Formula	Symmetry	Method	Volume [Å^3/atom]	measured
orthorhombic silicon(IV) sulfide	-	PBEsol	26.2	volume 24.96 Å³/atom (diffraction)
Ga2Sn2S5	Pna21, #33	BEEF-vdW	25.6	volume 23.33 Å³/atom (diffraction)
CaZn2	Imma, #74	optB86b-vdW	20.5	-
C15 ZrCr2	Fd-3m, #227	HSEsol	17.3	volume 15.65 Å³/atom (diffraction)
chalcopyrite LiGaTe2	I-42d	HSEsol	29.1	-
caesium nitrate-II	-	revTPSS	18.6	volume 17.70 Å³/atom (diffraction)
ZrI3 (zirconium(III) iodide)	Pmmn, #59	r2SCAN	41.8	ZrI3 (P63/mcm): volume 37.78 Å³/atom (diffraction)
monoclinic nickel tungsten oxide	-	MS2	10.6	volume 10.65 Å³/atom (diffraction)
RbOs2O6	Fd-3m, #227	HSEsol	14.1	volume 14.34 Å³/atom (2 K, diffraction)
Sr5Nb4O15	P-3c1, #165	r²SCANh	13.2	volume 13.30 Å³/atom (293 K, diffraction)
copper(II) aluminate spinel	-	BEEF-vdW	9.8	volume 9.40 Å³/atom (diffraction)
CsAg5Te3	P42/mnm	PBE	28.6	volume 27.51 Å³/atom (diffraction)